First-principles data

| crystal | symmetry | system | functional | remark | result | measured |
|---|---|---|---|---|---|---|
| Hf$_{2}$CrN$_{3}$ | #164 | point defect $\mathrm{Mn_{Cr}}$, on 1 of 8 sublattice sites | r2SCAN | - | cell parameter a 3.159 Å; cell parameter along the c axis 14.93 Å; average distance from the dopant site to its 6 nearest neighbors 2.230 Å; relative change in volume per atom 0.803 % | - |
| α-vanadia | #59 | (100) surface, 3.5 Å slab | HSE06 | - | computed lowest direct bandgap 4.604 eV | bulk V2O5 (Pmmn): smallest direct gap 2.3 eV (powder, diffuse reflectance) |
| magnesium dicarbide | #136 | point defect $\mathrm{Mo_{Mg}}$, on 1 of 16 sublattice sites | PBEsol+DMFT | - | largest screened d-shell local moment in the paramagnetic phase 1.715 μ_B; largest equal-time local magnetic moment of any d shell 2.201 μ_B | - |
| La$_{2}$YPt$_{4}$Ga$_{3}$ | #21 | point defect $\mathrm{Ge_{Ga}}$ (8-fold site), on 1 of 9 sublattice sites | MACE-MPA-0 (machine-learned potential) | doubtful | ΔE$_{sub}$ -0.15 eV | - |